DFT results

tetragonal Cs2TlCl5 (space group I4mm); DFT-PBEsol; elastic constant C13: 8.72 GPa; elastic constant C33: 14.44 GPa; elastic constant C44: 2.78 GPa; ν_H: 0.362; v_L (polycrystal): 1.971 km s⁻¹; polycrystalline transverse sound velocity: 0.918 km s⁻¹
C4H10 (space group P21/c); rVV10; calculated lowest direct band-gap energy E_dir: 6.994 eV
rhombohedral In5Ga2As7 (space group R3m); MACE-MPA-0 (machine-learned potential) (remark: without LO-TO splitting); highest Γ-point phonon frequency: 236 cm-1
rhombohedral MnGeN2 (manganese germanium nitride) (space group R-3m); MS2 (remark: not the ground state); electronic DOS in a window of about ±0.4 eV centered on the Fermi energy: 0.218 states/eV per atom; maximum local spin moment: 2.642 Bohr magnetons [expt.: MnGeN2 (Pna21): ordered moment 3.5 μB (for Mn, 298 K)]
Ca2Pt2GaSn3 (space group Cm); r²SCAN+SOC; electronic DOS in a window of about ±0.2 eV centered on the Fermi energy: 0.299 states/eV per atom
triclinic C7H7BrO4 (space group P-1); rVV10 (remark: without LO-TO splitting); highest Γ-point phonon frequency: 3451 cm-1
monoclinic C10H2I2O2S2 (space group P21/c), at 3 GPa; HSE12; electron effective mass m*: 1.94 m_e
Ta5Ni (space group P4/mmm); DFT (LDA); electronic DOS in a window of about ±0.2 eV centered on the Fermi energy: 1.190 states/eV per atom
triclinic NaMnPO5 (space group P-1), shear strain of +1.5% between the [001] and [010] directions; DFT (r2SCAN); calculated lowest direct band-gap energy E_dir: 1.185 eV
Heusler GdAg2In; mBEEF; electronic DOS in a window of about ±0.4 eV centered on the Fermi energy: 0.375 states/eV per atom; spin polarization near E_F: -23.01 %; maximum local spin moment: 6.951 Bohr magnetons
MoPt7 (space group I4/mmm); DFT (r2SCAN); electronic DOS in a window of about ±0.2 eV centered on the Fermi energy: 1.152 states/eV per atom
cubic BaSrAgBi (space group F-43m), ε_biax = +1% in the (111) plane; PET-OMAD-S (machine-learned potential); strain energy per atom: 1.141 meV atom⁻¹; average in-plane normal stress (+ tensile, − compressive): 0.550 GPa
trigonal Au7Ag2 (space group P-31m); DFT (LDA); electronic DOS in a window of about ±0.2 eV centered on the Fermi energy: 0.256 states/eV per atom
rhombohedral V2Ru3Ir3 (space group R-3m), shear strain of +1.8% between the [0001] and [11-20] directions; PBEsol+SOC; electronic DOS in a window of about ±0.2 eV centered on the Fermi energy: 0.784 states/eV per atom
ZnTa2O6 (space group C2), +1.2% biaxial strain in the (001) plane; DFT (r2SCAN); atomic volume: 13 Å³ per atom [expt.: unstrained ZnTa2O6 (Pbcn): volume 11.32 Å³/atom (diffraction)]
triclinic C2F6Hg2O6S2 (space group P-1); rVV10 (remark: without LO-TO splitting); highest Γ-point phonon frequency: 1174 cm-1
tetragonal MoWB (space group P4/mbm); hybrid DFT (HSE06); calculated VBM–CBM gap: 0.0 eV
Ba5BiSbO2 (space group Cm); DFT (r2SCAN) (remark: doubtful); orientationally averaged effective hole mass (harmonic average): 1.410 m_e
tetragonal SrPtMnGe2 (space group I-4m2); MN15-L; electronic DOS in a window of about ±0.2 eV centered on the Fermi energy: 0.370 states/eV per atom; spin polarization near E_F: 25.62 %; maximum local spin moment: 4.173 Bohr magnetons
NbTi2O6 (space group P-31m); DFT (r2SCAN); magnetic moment: 0.1 μB per atom
LaNiAs2 (space group P4/nmm), +2% biaxial strain in the (001) plane, other dimensions held; DFT (r2SCAN); electronic DOS in a window of about ±0.2 eV centered on the Fermi energy: 0.708 states/eV per atom; strain energy per atom: 8.118 meV atom⁻¹; average in-plane normal stress (+ tensile, − compressive): 2.981 GPa
monoclinic V9Nb2 (space group C2/m); DFT (r2SCAN); atomic volume: 14 Å³ per atom
RuCu2O2F4 (space group C2/m); hybrid DFT (HSE06); threshold energy for strong absorption (10 per micrometer): 1.526 eV; R at 589 nm: 51.50 %; n at 589 nm: 3.353; Im(ñ) at 589 nm: 2.951; n at 193 nm: 1.432; Im(ñ) at 193 nm: 0.388
Hf2Zr2C2SeS (space group P3m1), P3m1 order with 5% unlike pairs; DFT (LDA); electronic DOS in a window of about ±0.4 eV centered on the Fermi energy: 0.214 states/eV per atom
orthorhombic In5AlSb6 (space group C222); DFT-PBEsol; calculated VBM–CBM gap: 0.0 eV
LaFeO3 (space group Imma), +1.6% biaxial strain in the (001) plane, other dimensions held; PBEsol+DMFT; calculated VBM–CBM gap: 2.7 eV
tetragonal PdPt4Ni3 (space group I4/mmm), ε_biax = +1% in the (110) plane; DFT-PBEsol; ε_zz (z normal to the (110) plane): -0.841 %
MgAl2Se4 (space group I-42m); DFT (r2SCAN); atomic volume: 25 Å³ per atom
monoclinic In4SiS4 (space group Cc); mBEEF (remark: doubtful); electron effective mass m*: 0.26 m_e
AgSn2InTe4 (space group P2/m), +1.5% biaxial strain in the (100) plane; DFT-PBEsol; electronic DOS in a window of about ±0.2 eV centered on the Fermi energy: 0.373 states/eV per atom; strain energy per atom: 2.175 meV atom⁻¹; average in-plane normal stress (+ tensile, − compressive): 0.905 GPa
Cr3Fe7Ni2Pd2 (space group P4mm); SevenNet-0 (machine-learned potential); E_f: 0.0 eV per atom
triclinic SrCaMg4Cu4 (space group P-1); PET-OMat-S (machine-learned potential) (remark: without LO-TO splitting); highest Γ-point phonon frequency: 240 cm-1